DFT results

Within PBE, rhombohedral ordered Al₀.₅Ga₁.₅O₃ [R3, rhombohedral] (biaxially strained by +1% in the (0001) plane) is found to have a volume of 10 Å³ per atom.
Within MACE-MPA-0 (machine-learned potential), tetragonal ordered In₀.₂Ga₀.₈P [I-4, tetragonal] is found to have a lowest optical phonon at the zone centre (negative if imaginary) of 90.78 cm⁻¹.
Within PBE, Hf2NbTiO8 [P-42m] (+0.8% uniaxial strain along [001]) is found to have a largest spin moment on one atom of 0.730 μB, an energy relative to the unstrained cell of 0.716 meV/atom and a uniaxial stress, positive in tension of 2.998 GPa.
Within r²SCAN, ZrScInC [P-6m2] is found to have a volume of 18 Å³ per atom.
Within LDA, YScSi2O7 [C2] (+3.6% shear strain between [010] and [100]) is found to have an energy relative to the unstrained cell of 2.856 meV/atom and a shear stress of 2.147 GPa.
Within PBEsol, cubic MgCu₄Sn [F-43m, cubic] (remark: doubtful: it includes the strain energy of another functional's geometry) is found to have a formation energy of -0.1 eV per atom.
tetragonal Ba₃HfTi₂O₉ [P4mm, tetragonal] (-1% uniaxial deformation along [001]) was studied in r²SCAN+rVV10 (remark: doubtful), where its mean electron effective mass equals 0.70 electron masses.
orthorhombic CoFe [Amm2, orthorhombic] (-1.5% [001] uniaxial strain, lateral dimensions fixed) was studied in PBE, where its density of states within about 0.2 eV of the Fermi level equals 0.896 states/eV per atom, its spin polarisation near the Fermi level equals -63.10 %, its largest spin moment on one atom equals 2.665 μB and its uniaxial stress, positive in tension equals -5.222 GPa. In experiments on unstrained Fe0.5Co0.5 (B2, Pm-3m), the ordered moment is 3 μB (for Fe, ordered alloy, approximate value, polarised neutron diffraction).
Within MACE-MPA-0 (machine-learned potential), AuCo3In4 [P3m1] is found to have a volume of 18 Å³ per atom.
double perovskite barium nickel tungstate was studied in PBE+U, where its lattice constant a equals 8.175 Å. As measured, it has a = 8.066 Å (experimental value quoted from Iwakura et al.).
Within PET-MAD-S 1.6+D3(BJ) (machine-learned potential), orthorhombic GaAl₂P₃ [C222, orthorhombic] (biaxially strained by -2% in the (010) plane) is found to have an energy relative to the unstrained cell of 6.663 meV/atom and a mean in-plane stress, positive in tension of -2.734 GPa.
tetragonal ordered Sr₀.₅Ca₀.₅ZrO₃ [P4/mmm, tetragonal] was studied in PW91, where its volume equals 14 Å³ per atom.
Within vdW-DF, B2NP [P-6m2] (at 1.5 GPa) is found to have a theoretical band gap of 0.6 eV.
Within PBE0, rhombohedral ordered Sc₀.₅Al₀.₅N [R-3m, rhombohedral] is found to have a theoretical band gap of 2.3 eV.
rhombohedral PbSn [R-3m, rhombohedral] (initial space group R3m) was studied in r²SCAN, where its formation energy equals 0.2 eV per atom.
HfTaMoC3 [P3m1] (+1.5% shear strain between [1-100] and [11-20]) was studied in PBEsol, where its theoretical band gap equals 0.0 eV.
hexagonal Na₂PbSn [P6₃/mmc, hexagonal] was studied in BLYP, where its volume equals 33 Å³ per atom.
trigonal ordered MoS₀.₅Se₀.₇₅Te₀.₇₅ [P3m1, trigonal] was studied in rVV10, where its volume equals 22 Å³ per atom.
YScAs2 [P4/mmm] was studied in LDA, where its bulk modulus equals 92 GPa.
tetragonal Fe₄Co₃Mn [P4/mmm, tetragonal] was studied in MACE-MPA-0 (machine-learned potential), where its bulk modulus equals 172 GPa.
A sheet of Sb2Te3 (-1.5% biaxial strain in its plane) was studied in PBEsol, where its energy relative to the unstrained cell equals 3.654 meV/atom and its mean in-plane stress, positive in tension equals -1.257 N/m.
tetragonal MgMn₂O₄ (magnesium manganite) [I4₁/a, tetragonal] was studied in LAK (remark: not the ground state), where its net magnetic moment equals 1.1 μB per atom. When MgMn2O4 (phase not stated) is measured, the saturation moment per atom is 0.029 μB (4.2 K, approximate).
Ti4Mo2AlSn [R-3m] was studied in SevenNet-l3i5 (machine-learned potential) (remark: without LO-TO splitting), where its highest zone-center phonon frequency equals 368 cm⁻¹.
Within r²SCAN, orthorhombic ordered Zr₀.₅Hf₀.₅Si [Pmmm, orthorhombic] is found to have a density of states within about 0.2 eV of the Fermi level of 0.393 states/eV per atom and a mean Fermi velocity of 4.785 10⁵ m/s.
antiperovskite Ca₃SnO [Pm-3m, cubic] (+1.5% uniaxial deformation along [001]) was studied in PBE, where its energy relative to the unstrained cell equals 1.258 meV/atom and its uniaxial stress, positive in tension equals 1.311 GPa.
Within PBE, tetragonal TaRuNi₂ [P4/mmm, tetragonal] is found to have an elastic Debye temperature of 419.0 K.
H2CdGeO4 [Pm] was studied in PBE (remark: doubtful: it includes the strain energy of another functional's geometry), where its formation energy equals -1.2 eV per atom.
Within r²SCAN, Sc2AlN3 [P-3m1] (+1.6% uniaxial strain along [0001]) is found to have an energy relative to the unstrained cell of 3.684 meV/atom and a uniaxial stress, positive in tension of 7.597 GPa.
Within PET-OMat-S (machine-learned potential), wurtzite gallium nitride [P6₃mc, hexagonal] is found to have an elastic constant C44 of 102.9 GPa, a Poisson's ratio (Hill average) of 0.221, a Vickers hardness (empirical estimate) of 17.73 GPa, a longitudinal speed of sound in a polycrystal of 7.446 km/s, a transverse speed of sound in a polycrystal of 4.456 km/s and an elastic Debye temperature of 645.6 K. Experimentally, it has a C44 of 101 GPa (wurtzite), a Poisson's ratio of 0.183 (298 K), a nanoindentation hardness of 15.5 GPa (wurtzite, 300 K), a longitudinal speed of sound of 8 km/s (wurtzite), a transverse speed of sound of 4.44 km/s (from the single-crystal elastic constants) and a Debye temperature of 600 K (298 K).
Within HSE06, orthorhombic ordered AlAs₀.₅Sb₀.₅ [Pmn2₁, orthorhombic] (-3% uniaxial deformation along [010]) is found to have a theoretical band gap of 1.5 eV.
Within PBE, Pb3ZrTi2O9 [Cmm2] (+2.25% shear strain between [010] and [100]) is found to have a mean distance to the nearest neighbour of 2.016 Å, a shortest distance from Pb to its first shell of neighbours of 2.479 Å and a longest distance from Pb to its first shell of neighbours of 2.905 Å.
tetragonal ordered In₀.₅Al₀.₅P [P-4m2, tetragonal] (-0.5% uniaxial deformation along [001]) was studied in revPBE+D3(BJ), where its volume equals 22 Å³ per atom.